[rev-vdW-DF2] orthorhombic TaSe2 (space group Cmcm): volume = 22.2 Å3/atom; vs experiment: TaSe2 (P63/mmc): volume 21.58 Å³/atom (diffraction)
[r2SCAN meta-GGA] orthorhombic Fe5BrO8 (space group Pmm2), far configuration: largest local magnetic moment (spin contribution) = 4.005 μ_B
[PET-OMat-S (machine-learned potential)] (100)-oriented orthorhombic SnGeSSe surface (space group Pmmn), 9.9-Å-thick slab: γ_surf = 0.40 J/m^2
[r2SCAN+D3(BJ)-ATM] K2HfTaO6 (space group Fm-3m), Sr substituting for K, 1 in 8: substitutional energy = -4.98 eV
[r2SCAN meta-GGA] spinel CdIn2Se4, V_{Cd}[0] defect, vs. pure elements, 28 atoms/cell: energy of formation = 3.47 eV
[DFT-LDA] tetragonal TiNiGe (space group P4/nmm), Ti_{Ni}[0] defect, vs. pure elements, 24 atoms/cell: energy of formation = 0.82 eV
[r2SCAN+rVV10] trigonal Ba3In2WO9 (space group P-3m1): theoretical widest band gap in the vicinity of the Fermi level = 2.809 eV, theoretical energy gap between occupied and unoccupied states = 2.809 eV
[r2SCAN meta-GGA] tetragonal Pt2Si, Cu_{Si} defect, 1-in-8 replacement (remark: doubtful: the cell's symmetry or starting geometry may have kept it from a lower structure): substitutional energy = 1.52 eV
[HSE06 hybrid DFT] hexagonal HfPdIn (space group P-62m): theoretical Eg = 0.00 eV
[HSE06 hybrid DFT] double perovskite Ca2CoWO6, V_{O}[0] defect (site 1 of 3), 40 atoms per supercell (remark: doubtful: the run may have ended in a false, metastable or unconverged electronic or spin state): theoretical widest band gap in the vicinity of the Fermi level = 1.258 eV, theoretical energy gap between occupied and unoccupied states = 0.000 eV
[r2SCAN meta-GGA] Ca6Sn2NF (space group I4/mmm), As substituting for Sn, 1 in 6: lattice constant a = 6.876 angstrom, unit cell dimension c = 9.754 angstrom, mean dopant-site bond length (CN = 12) = 3.444 angstrom, lattice volume change on a per-atom basis = -1.432 %
[HSE06 hybrid DFT] hexagonal CsCaCO3F (space group P-62m), B_{C} defect (site 2 of 2), 1-in-6 replacement (remark: doubtful: it includes the strain energy of another functional's geometry): substitutional energy = 0.27 eV
[r2SCAN meta-GGA] hexagonal BaAlBO3F2 (space group P6_3/m), V_{B}[0] defect, 48 atoms per supercell: total magnetic moment per cell = 3 μ_B, largest local magnetic moment (spin contribution) = 0.853 μ_B
[r2SCAN meta-GGA] ThFe2Ge2 (space group I4/mmm), In substituting for Ge, 1 in 10: average DOS within approximately ±0.4 eV of the Fermi level = 0.726 states/eV per atom
[DFT (PBEsol)] LaFI2, Y_{La} defect in a sheet, 1-in-9 replacement: ionization energy = 6.38 eV
[r2SCAN meta-GGA] (100)-oriented tetragonal AgZn2BO4 surface (space group I-42m), 11.8-Å-thick slab: γ_surf = 1.52 J/m^2
[rev-vdW-DF2] (101)-oriented tetragonal Zr4Ag surface (space group I4/mmm), 9.4-Å-thick slab: theoretical Eg = 0.00 eV
[PET-OMat-S (machine-learned potential)] (11-20)-oriented rhombohedral AuSn2Sb surface (space group R-3m), 4.2-Å-thick slab: γ_surf = 0.36 J/m^2
[TM] tetragonal Cr3NAs (space group I4/mcm) (remark: doubtful: the cells may be in different spin or electronic states, so their differences needn't come from the stated change): net magnetic moment μ = 0.53 μB per atom
[HSE06 hybrid DFT] hexagonal RuIr3 (space group P6_3/mmc): average DOS within approximately ±0.4 eV of the Fermi level = 0.893 states/eV per atom
[PET-MAD-S 1.6 (machine-learned potential)] monoclinic Ag8AlGa3 (space group Cm): Hill-averaged shear modulus GH = 13.91 GPa, E_Hill = 39.36 GPa, Γ-point frequency of the computational cell's topmost phonon branch = 209.1 cm-1, formation energy referenced to the Cmmm phases of Ag2Al and Ag2Ga = 2.769 meV atom⁻¹, Poisson's ratio from the Hill-averaged bulk and shear moduli = 0.414, speed of sound (longitudinal, polycrystalline) = 3.251 km/s
[r2SCAN meta-GGA] (010)-oriented monoclinic Sc6Sb5Te surface (space group C2/m), 12.3-Å-thick slab: average DOS within approximately ±0.2 eV of the Fermi level = 0.412 states/eV per atom
[r2SCAN meta-GGA] cubic Ba2YPdO6 (space group Fm-3m), La_{Y} defect, 1-in-4 replacement: substitutional energy = 1.11 eV
[SevenNet-0 (machine-learned potential)] BaThP2O8 (space group C2/c), neutral O vacancy (site 1 of 4), 48-atom cell, from the pure elements: energy of formation = 4.77 eV